{"compound": "Hf3Zr2SnO2", "space_group": "No. 5", "method": "DFT (PBEsol)", "mean distance from Zr to its 2 nearest neighbours [Å]": 2.213, "mean distance from Sn to its 2 nearest neighbours [Å]": 2.763}
{"compound": "Lu6ZnSnC2", "space_group": "No. 123", "system": "substitutional B on the C site, 1 in 6", "method": "PET-MAD-S 1.6 (machine-learned potential)", "substitution energy [eV]": 1.53}
{"compound": "NbGaC2(11-20)", "space_group": "No. 164", "system": "3.5 Å film", "method": "DFT (PBE)", "remark": "doubtful: the gap is so narrow that the bands may be crossed or inverted", "computed smallest direct gap [eV]": 0.305}
{"compound": "α-ZrSi", "method": "DFT (r2SCAN)", "density of states within about 0.2 eV of the Fermi level [states/eV per atom]": 0.239}
{"compound": "rutile GeO2(100)", "system": "8.9 Å film", "method": "DFT (PBEsol)", "ionization energy [eV]": 8.40}
{"compound": "BiSb5Te9", "space_group": "No. 8", "system": "sheet, 2 layers", "method": "DFT-LDA", "electron effective mass [electron masses]": 0.09}
{"compound": "monoclinic CrCl3", "system": "sheet, 2 layers", "method": "hybrid DFT (HSE06)", "computed band gap [eV]": 3.90, "lab value": "CrCl3 (C2/m): band gap = 2.68 eV (film, 1 layer, 4.3 K, scanning tunnelling spectroscopy)"}
{"compound": "Ga2O3", "system": "(0001) film, about 9 Å thick, with Sc for the outermost Ga", "method": "DFT (PBE)", "computed smallest direct gap [eV]": 2.633}
{"compound": "Sb2SSeI2", "space_group": "Pmn21", "system": "neutral H interstitial, 24-atom cell, from the pure elements", "method": "MACE-MPA-0+D3(BJ) (machine-learned potential)", "formation energy [eV]": 0.27}
{"compound": "ordered Mg0.75Cd0.25", "system": "(111) film, about 8 Å thick", "method": "rSCAN", "remark": "doubtful", "density of states within about 0.2 eV of the Fermi level [states/eV per atom]": 0.488}
{"compound": "Ta3Nb3CN5", "space_group": "No. 99", "system": "substitutional Se on the N site (site 4 of 5), 20% Se", "method": "DFT (PBE)", "density of states within about 0.4 eV of the Fermi level [states/eV per atom]": 0.410}
{"compound": "InGaAl2S6", "space_group": "R3", "method": "PBEsol+D3(BJ)", "remark": "doubtful: it includes the strain energy of another functional's geometry", "energy of mixing from GaAlS3 and InAlS3 in the R3c structure [meV/atom]": 4.523}
{"compound": "InBi(100)", "space_group": "No. 129", "system": "4.9 Å film", "method": "DFT (PBE)", "remark": "doubtful: it includes the strain energy of another functional's geometry", "surface energy [J/m²]": 0.25}
{"compound": "ordered Ge0.5Sn0.25Si0.25O2", "space_group": "No. 1", "method": "SevenNet-0 (machine-learned potential)", "remark": "doubtful: the cell and its end members may not have kept one structure", "energy of mixing from GeSiO4 and GeSnO4 in the C2 structure [meV/atom]": -2.956}
{"compound": "LuNi2B2C(100)", "space_group": "No. 139", "system": "6.9 Å film", "method": "DFT (r2SCAN)", "density of states within about 0.2 eV of the Fermi level [states/eV per atom]": 0.484}
{"compound": "ordered PbS0.5Se0.5(11-20)", "space_group": "No. 166", "system": "4.3 Å film", "method": "DFT (PBE)", "mean distance to the nearest neighbour [Å]": 2.761, "distance between the film's outermost nuclei [Å]": 1.972, "shortest distance between two atoms [Å]": 2.728}
{"compound": "YSc2InN4", "space_group": "R3m", "system": "neutral Y vacancy, 32-atom cell", "method": "PBE+rVV10L", "remark": "doubtful", "net spin moment of the cell [μB]": 0.468, "largest spin moment on one atom [μB]": 0.144}
{"compound": "Al2NP", "space_group": "P3m1", "system": "(11-20) surface, 3.5 Å film", "method": "HSEsol", "computed smallest direct gap [eV]": 3.670}
{"compound": "InGaSb2", "space_group": "P3m1", "system": "Se substituting for Sb (next to 3 Ga and 1 In), 25% Se", "method": "PBE+D3(BJ)", "computed gap between filled and empty levels [eV]": 0.000}
{"compound": "AlTaO4(001)", "space_group": "No. 13", "system": "4.9 Å film", "method": "DFT (PBEsol)", "computed smallest direct gap [eV]": 2.684}
{"compound": "TaSe2", "space_group": "P63/mmc", "system": "sheet, 3 layers", "method": "r2SCAN+D3(BJ)-ATM+SOC", "work function [eV]": 5.51, "lab value": "TaSe2 (P63/mmc): work function = 5.5 eV (film, 4 layers, in-situ ultraviolet photoemission)"}
{"compound": "LiAsSe2", "space_group": "No. 12", "system": "neutral Li self-interstitial, 32-atom cell, from the pure elements", "method": "PET-OMAD-S (machine-learned potential)", "formation energy [eV]": -1.11}
{"compound": "HfTiBN", "space_group": "R3m", "system": "Bi substituting for Hf, 1 in 7", "method": "DFT (PBE)", "lattice constant a [Å]": 3.225, "lattice constant c [Å]": 16.10, "mean distance from the doped site to its 6 nearest neighbours [Å]": 2.502, "change in volume per atom [%]": 3.372}
{"compound": "ordered Ge0.9Si0.1", "space_group": "No. 160", "system": "neutral vacancy on the Ge sublattice (site 2 of 9), 30-atom cell, Si-rich", "method": "PET-MAD-S 1.6 (machine-learned potential)", "formation energy [eV]": 2.69}
{"compound": "ordered W0.5Mo0.5S0.75Se1.25", "space_group": "No. 156", "system": "substitutional Bi on the W site (next to 6 Se), 1 in 6", "method": "revPBE", "remark": "doubtful: it includes the strain energy of another functional's geometry", "substitution energy [eV]": 4.79}
{"compound": "ordered Ga0.5Al0.5P0.75As0.25(010)", "space_group": "No. 8", "system": "5.9 Å film", "method": "r2SCAN+rVV10", "remark": "doubtful: it includes the strain energy of another functional's geometry", "surface energy [J/m²]": 1.10}
{"compound": "Sb2Te3", "space_group": "Pnma", "method": "r2SCAN+D3(BJ)", "remark": "doubtful: it includes the strain energy of another functional's geometry", "formation energy [eV per atom]": -0.09, "lab value": "Sb2Te3 (rhombohedral, R-3m): formation enthalpy = -56.5 kJ/mol (298 K)"}
{"compound": "ε-GaTe", "system": "sheet, 3 layers", "method": "PBEsol+D3", "electron affinity [eV]": 4.00}
{"compound": "rocksalt CdO", "system": "substitutional P on the O site, 1 in 16", "method": "HSEsol", "computed widest gap near the Fermi level [eV]": 0.280, "computed gap between filled and empty levels [eV]": 0.000, "lab value": "undoped CdO (Fm-3m): optical gap = 2.3 eV (direct)"}
{"compound": "Y2Sc3N5", "space_group": "C2/m", "method": "DFT (PBEsol)", "formation energy [eV per atom]": -1.96}
{"compound": "GeSi2O6", "space_group": "C2", "system": "Ga substituting for Ge, 1 in 4", "method": "DFT (PBEsol)", "net spin moment of the cell [μB]": 1, "largest spin moment on one atom [μB]": 0.115}
{"compound": "Ni2InSn(110)", "space_group": "No. 225", "system": "9.0 Å film", "method": "DFT (PBE)", "work function [eV]": 4.41}